DFT results

Task: estimate the GW (G0W0 from PBE) result for alpha-LiGaO$_{2}$.
Answer: theoretical direct band gap 6.332 eV
In the lab, LiGaO2 (Pna21) shows a band gap of 5.6 eV (powder, optical band gap).

Task: estimate the HSE03 result for Mg3HgSTe3 (P3m1).
Answer: theoretical direct band gap 1.185 eV

Task: estimate the LDA result for In$_{8}$TeS$_{3}$Se$_{4}$ (P3m1) (remark: doubtful: the gap is so narrow that the bands may be crossed or inverted).
Answer: theoretical direct band gap 0.041 eV

Q: What does HSE03 give for GeSc$_{4}$Te$_{7}$ (P$\bar{3}$m1)?
A: The theoretical direct band gap is 1.684 eV.

Q: What does PBE0@PBE give for an ultrathin sheet of PtTe$_{2}$?
A: The theoretical direct band gap is 1.944 eV.

Task: estimate the GGA-PBE result for tetragonal BaTiO$_{3}$ (P4mm).
Answer: theoretical direct band gap 2.343 eV
In experiments on BaTiO3 (P4mm), the smallest direct gap is 3.05 eV (tetragonal, single crystal, 298 K, from k^2 extrapolation, optical absorption edge).

Task: estimate the HSE03 result for In₄TeSeS₂ (#156) (+1.5% biaxial strain in the (0001) plane) (remark: doubtful: the step to a band edge, which was taken from another method's bands, may not hold here).
Answer: theoretical direct band gap 0.586 eV

Q: What does PBE+D3(BJ) give for In$_{8}$Te$_{3}$Se$_{3}$S$_{2}$ (P3m1) (remark: doubtful: the gap is so narrow that the bands may be crossed or inverted)?
A: The theoretical direct band gap is 0.092 eV.